DFT results

r2SCAN+rVV10 predicts that MnCd<sub>12</sub>As<sub>23</sub> in P1, no. 1 has a theoretical density of 5.80 g cm⁻³, an energy relative to competing phases of 71 meV atom⁻¹ and a cohesive energy per atom of 2.58 eV/atom.

the study of a defect (r2SCAN, against HSE06's band edges, with one trapped carrier's self-interaction removed) predicts that Na at an interstitial site (Na<sub>i</sub>) in InTa<sub>7</sub>O<sub>19</sub> in P-6c2, no. 188 has a ΔH<sub>f</sub> of the defect at E<sub>F</sub> = E<sub>VBM</sub> + E<sub>g</sub>/2 in its most favorable growth limit of -1.34 eV and an energy to form the interstitial from its elemental reservoir at a mid-gap Fermi level of -3.49 eV.

r2SCAN+rVV10 predicts that a (100)-oriented surface of LiMgPtSb in F-43m, no. 216 has a surface formation energy of 0.74 J/m^2.

r²SCAN gives Cu at an interstitial site (Cu<sub>i</sub>) in SrGe<sub>4</sub>O<sub>9</sub> in P321, no. 150 a relaxation volume Ω<sub>rel</sub> of an interstitial copper atom of 12.2 Å3 and a change in the cell's net magnetic moment due to a single copper interstitial of 0.00 μ_B.

GGA-PBEsol gives VCr<sub>2</sub>C<sub>2</sub> in Cmcm, no. 63 a theoretical density of 6.64 g cm⁻³, an energy relative to competing phases of 87 meV atom⁻¹ and a total DOS at the Fermi energy of 0.70 per eV per atom.

HSE gives Sc<sub>7</sub>WMo<sub>12</sub>O<sub>48</sub> in P1, no. 1 a calculated E<sub>g</sub> of 1.44 eV.

revTPSS predicts that gamma-TiAl in P4/mmm has a mean atomic volume of 15.9 Å3/atom.

RPBE predicts that a (121)-oriented surface of Cu<sub>4</sub>Sn in I4/m, no. 87 has a CO adsorption energy using the revised PBE functional of Hammer, Hansen and Nørskov of -0.44 eV.

r2SCAN+rVV10 predicts that NiPTe<sub>3</sub> in C2/m, no. 12 has a modulus of rigidity of 19 GPa and an elastic modulus of 48 GPa.

r2SCAN+rVV10 predicts that CuGe<sub>3</sub>S<sub>8</sub>F<sub>48</sub> in C2/m, no. 12 has a mean atomic volume of 13.7 Å3/atom.

r²SCAN predicts that a (100)-oriented surface of Zn<sub>2</sub>GaO<sub>2</sub>N in Cmc2<sub>1</sub>, no. 36 has an electron affinity (semilocal DFT) of 4.29 eV and a semilocal IP of 5.85 eV.

r²SCAN gives NaInTe2 in I4/mcm a mean atomic volume of 31.8 Å3/atom. In experiments on it, the volume is 31.53 Å³/atom (diffraction).